DFT results

Formula, Symmetry, Method, Remark, Volume [Å³ per atom], experiment
monoclinic Ca2 Cu1 S3, C2/m, DFT (r2SCAN), -, 21.0, -
monoclinic Si1 Y1, P2_1/m, HISS, -, 21.5, -
pyrite-type ZnSe2, Pa-3, DFT-PBEsol, -, 20.3, -
Mn2AsSb, P-6m2, DFT (r2SCAN), -, 19.7, -
trigonal Hf1 Mo1 V8 W2, P3m1, DFT (r2SCAN), -, 14.6, -
monoclinic Br1 Cl5 H1 Os1, Cm, DFT (LDA), doubtful, 19.1, -
triclinic Ge1 P4 Ru1 Sn3, P1, hybrid DFT (HSE06), -, 20.8, -
TlCdInBr6, P312, DFT (r2SCAN), -, 35.0, -
RhAuGa3, C2/m, DFT-PBEsol, -, 16.5, -
Ac2O2BrCl, P4mm, DFT-PBEsol, -, 21.7, -
monoclinic S4 Sb6 Te5, Cm, r²SCAN+D3(BJ), -, 29.2, -
orthorhombic Hg2 Mg1 S1 Se2, Cmc2_1, PET-OMAD-S (machine-learned potential), -, 26.5, -
orthorhombic B1 C1 Co4, Fdd2, r²SCAN+rVV10, -, 9.0, -
trigonal La1 Li2 Na1 P2, P-3m1, PET-MAD-S 1.6+D3(BJ) (machine-learned potential), -, 18.5, -
monoclinic Al2 Ga1 Ge1 Rh1 Sc3 Sn1, Pm, DFT-PBEsol, -, 17.9, -
orthorhombic Al1 B2 Ge1 Hf4, Amm2, DFT-PBEsol, -, 17.1, -
Heusler ScPd2Al, Fm-3m, PET-MAD-S 1.6 (machine-learned potential), -, 15.9, -
K2S3, Cmc21, hybrid DFT (HSE06), -, 28.0, volume = 27.08 Å³/atom (diffraction)
Zr3Ti3GaSb2, P-62m, DFT-PBEsol, -, 19.4, -
monoclinic La1 Na2 S1 Sb1 Te3, Pm, PET-OMAD-S (machine-learned potential), -, 30.3, -
MgCo4Ga3, R-3m, PET-OMat-S (machine-learned potential), -, 12.2, -
CuAu-type CuInSe2, -, PET-MAD-S 1.6 (machine-learned potential), -, 24.6, CuInSe2 (I-42d): volume = 24.24 Å³/atom (diffraction)
orthorhombic Bi1 Li1 Sr1, Pnma, DFT-PBEsol, -, 28.1, -
hexagonal La1 Pd1 Pt4, P6/mmm, PET-OMat-S (machine-learned potential), -, 18.9, -
tetragonal La2 Mg1 P2, P4/mbm, SevenNet-l3i5 (machine-learned potential), -, 24.5, -
Rb2K2AuBr2Cl, P2/m, DFT-PBEsol, -, 36.8, -
Na5CuN2, I4/mmm, DFT (r2SCAN), -, 23.0, -
ZrGe2N4, I-42d, hybrid DFT (HSE06), -, 11.7, -
tetragonal Al2 Co2 Ti1, I4mm, PET-OMat-S (machine-learned potential), -, 12.9, -
triclinic Ag2 Al1 Ga1 S1 Te3, P1, DFT (r2SCAN), -, 28.1, -
B1 CaPo, -, hybrid DFT (HSE06), -, 34.9, -
triclinic Fr1 Sn1 Te3, P-1, DFT-PBEsol, doubtful: it relaxed to a cell whose proportions differ from the given one's by over 8%, 41.8, -